First-principles data

CsErZnSe3 (space group Cmcm)
functional: SCAN
lattice constant a: 4.108 Å
lattice parameter b: 16.025 Å
lattice parameter c: 10.826 Å
experiment: a = 4.117, b = 15.816, c = 10.857 Å (153 K, diffraction, on the paper's own axes)

orthorhombic YF3
functional: rVV10
lattice constant a: 6.402 Å
lattice parameter b: 6.921 Å
lattice parameter c: 4.424 Å
experiment: a = 6.354, b = 6.854, c = 4.395 Å (diffraction, on the paper's own axes)

Th2Se5 (space group Pbcn)
functional: DFT-HSE06
lattice constant a: 7.990 Å
lattice parameter b: 10.673 Å
lattice parameter c: 8.008 Å
experiment: a = 7.922, b = 10.716, c = 7.938 Å (diffraction, on the paper's own axes)

B33 ZrNi
functional: PBE+D3
lattice constant a: 3.251 Å
lattice parameter b: 9.880 Å
lattice parameter c: 4.041 Å
experiment: a = 3.262, b = 9.972, c = 4.103 Å (orthorhombic Cmcm, 300 K, powder XRD, on the paper's own axes)

enargite-type Cu3PS4
functional: DFT-r2SCAN
lattice constant a: 7.234 Å
lattice parameter b: 6.295 Å
lattice parameter c: 6.042 Å
experiment: a = 7.289, b = 6.334, c = 6.083 Å (single crystal, 296 K, single-crystal XRD, on the paper's own axes)

L12 FePd3
functional: HSEsol
lattice constant a: 3.829 Å
experiment: a = 3.851 Å (cP4, L1_2 type)

Ba5Nb4O15 (space group P-3m1, No. 164)
functional: r2SCAN0
lattice constant a: 5.778 Å
lattice parameter c: 11.765 Å
experiment: a = 5.79, c = 11.794 Å (powder XRD)

LiF
functional: PBE0
lattice constant a: 4.009 Å
experiment: a = 4.028 Å (NaCl type)

Cu3SbSe4 (space group I-42m, No. 121)
functional: BEEF-vdW
lattice constant a: 5.783 Å
lattice parameter c: 11.534 Å
experiment: a = 5.649, c = 11.243 Å (tetragonal permingeatite, ceramic, XRD)

KH (space group Fm-3m, No. 225)
functional: LAK
lattice constant a: 5.605 Å
experiment: a = 5.7 Å (B1)

L12 Cu3Au (space group Pm-3m, No. 221)
functional: SCAN
lattice constant a: 3.713 Å
experiment: a = 3.747 Å (L1_2, ordered)

K4Ge(P2S6)2 (space group C2/c)
functional: SCAN
lattice constant a: 12.212 Å
lattice parameter b: 7.877 Å
lattice parameter c: 23.310 Å
β: 100.27 degrees